Computed values

Compound & Symmetry & System & Theory & Remark & Result & experiment \\
\hline
trigonal AlCr2 & P-3m1, #164 & magnetic ordering: UUD & r²SCAN & - & calculated VBM–CBM gap 0.00 eV & - \\
cubic NiCr4InSe8 & F-43m, #216 & under uniaxial strain of +2.25% in the [001] direction & r²SCAN & doubtful: the run may have ended in a false, metastable or unconverged electronic or spin state & electronic DOS in a window of about ±0.4 eV centered on the Fermi energy 0.276 states/eV per atom; E_strain -0.450 meV/atom & - \\
tetragonal RuZr2Ge2 & P4/mbm, #127 & - & HSE12 & - & atomic volume 17.2 Å³ per atom & - \\
hcp elemental ruthenium & - & under uniaxial strain of +1.5% in the [11-20] direction & GGA-PBEsol & - & atomic volume 13.4 Å³ per atom & unstrained Ru (P63/mmc): volume = 13.55 Å³/atom (diffraction) \\
tetragonal CdSrRb2As2 & P-4m2, #115 & - & LDA & - & calculated lowest direct bandgap 0.369 eV & - \\
trigonal ordered Hg0.5Zn0.5Te & P3m1, #156 & - & Stillinger-Weber (force field) & - & atomic volume 30.9 Å³ per atom & - \\
monoclinic GaInNAs & Pm, #6 & - & PET-MAD-S 1.6 (machine-learned potential) & - & bulk modulus B0 88 GPa & - \\
monoclinic TiCu2Te3 & P21/m, #11 & - & rVV10 & - & atomic volume 24.9 Å³ per atom & TiCu2Te3 (C2/m): volume = 23.34 Å³/atom (diffraction) \\
C15 Mo2Hf & - & - & r²SCAN & without LO-TO splitting & highest-frequency Γ mode without LO–TO splitting 334 cm⁻¹ & - \\
D019 GaFe3 & P63/mmc, #194 & under uniaxial strain of +2% in the [0001] direction & GGA-PBEsol & - & atomic volume 11.7 Å³ per atom & unstrained GaFe3 (Pm-3m): volume = 12.45 Å³/atom (diffraction) \\
trigonal Sn3TaS2Se6 & P3m1, #156 & under 4.5 GPa & r2SCAN+D3(BJ) & - & electronic DOS in a window of about ±0.4 eV centered on the Fermi energy 0.180 states/eV per atom & - \\
monoclinic PdRhZr4P2 & Pm, #6 & - & PET-OMat-S (machine-learned potential) & - & bulk modulus B0 144 GPa & - \\
trigonal AlBaGeH & P3m1, #156 & uniaxially strained by +1.5% along [0001], zero transverse strain & GGA-PBEsol & - & calculated lowest direct bandgap 1.184 eV & - \\
orthorhombic Os4Sr2GeP3 & Amm2, #38 & under 6 GPa & r²SCAN & - & calculated VBM–CBM gap 0.00 eV & - \\
trigonal Zn3MgSe3Te & P3m1, #156 & - & PET-OMAD-S+D3(BJ) (machine-learned potential) & - & Hill shear modulus 19.75 GPa; Young's modulus (Voigt–Reuss–Hill average) 53.18 GPa; single-crystal elastic constant C11 87.73 GPa; single-crystal elastic constant C12 47.14 GPa; single-crystal elastic constant C13 36.48 GPa; single-crystal elastic constant C33 104.5 GPa & - \\
WO3 & Pbcn & -3% biaxial strain in the (001) plane, other dimensions held & GGA-PBEsol & - & average electron effective mass 0.37 mₑ & unstrained WO3 (P21/c): electron mass = 0.9 m_e (298 K, approximate value) \\
orthorhombic disilver selenide & Cmcm, #63 & - & GGA-PBEsol & - & atomic volume 21.6 Å³ per atom & Ag2Se (P212121): volume = 19.86 Å³/atom (290 K, diffraction) \\
CuAl3As2Se2 & P-4m2 & - & PET-OMat-S (machine-learned potential) & - & atomic volume 22.8 Å³ per atom & - \\
tetragonal Al2GeSe & I-42d, #122 & (001) plane strained biaxially by -1.6% & r²SCAN & - & calculated lowest direct bandgap 1.742 eV & - \\
cubic Co3RhC & Pm-3m, #221 & - & LDA & - & calculated VBM–CBM gap 0.00 eV & - \\
LuLi4 & I4/m & - & PET-OMAD-S (machine-learned potential) & - & bulk modulus B0 18 GPa & - \\
BaP2O4H4 & Ccce & +0.5% uniaxial strain along [001] & MACE-MPA-0+D3(BJ) (machine-learned potential) & - & atomic volume 13.7 Å³ per atom & unstrained BaP2O4H4 (Ccce): volume = 13.64 Å³/atom (296 K, diffraction) \\
orthorhombic oxalonitrile & Pbca, #61 & - & r2SCAN+D4 & - & calculated lowest direct bandgap 5.162 eV & - \\
orthorhombic WYO4 & Cmmm, #65 & (010)-plane biaxial strain: +3%, cell clamped out of plane & r²SCAN & - & electronic DOS in a window of about ±0.2 eV centered on the Fermi energy 0.421 states/eV per atom; E_strain 37.93 meV/atom; mean in-plane normal stress in the tension-positive convention 14.83 GPa & - \\
monoclinic VTiZrS6 & Cm, #8 & - & rVV10 & - & electronic DOS in a window of about ±0.2 eV centered on the Fermi energy 0.465 states/eV per atom; spin polarization near EF 90.02 %; maximum site-projected spin moment 0.924 Bohr magnetons & - \\
monoclinic WZrS3Se & Pm, #6 & - & HSE & - & electronic DOS in a window of about ±0.2 eV centered on the Fermi energy 0.270 states/eV per atom & - \\
tetragonal SnCs2Cl2At2 & I4/mmm, #139 & under 0.5 GPa & GGA-PBEsol & - & hole conductivity effective mass (directional harmonic mean) 0.233 mₑ & - \\
tetragonal NiV2 & I4/mcm, #140 & - & LDA & doubtful: it includes the strain energy of another functional's geometry & formation energy -0.05 eV per atom & - \\
Sc4SiSe2S & Pmmm & - & r2SCAN+rVV10 & doubtful: it includes the strain energy of another functional's geometry & energy relative to the I4/mmm ordering 15.50 meV/atom & - \\
hexagonal Al3CoY3Si2 & P-62m, #189 & [0001]–[1-100] shear strain: +4.5% & GGA-PBEsol & - & electronic DOS in a window of about ±0.2 eV centered on the Fermi energy 0.278 states/eV per atom; E_strain 12.39 meV/atom; shear stress τ 4.817 GPa & - \\
zinc-blende aluminium arsenide & F-43m, #216 & (001) plane strained biaxially by -2% & AM05 & - & atomic volume 22.5 Å³ per atom & unstrained AlAs (F-43m): volume = 22.67 Å³/atom (diffraction) \\
hexagonal GaZnHf4N2 & P-6m2, #187 & - & GGA-PBEsol & - & electronic DOS in a window of about ±0.2 eV centered on the Fermi energy 0.308 states/eV per atom & - \\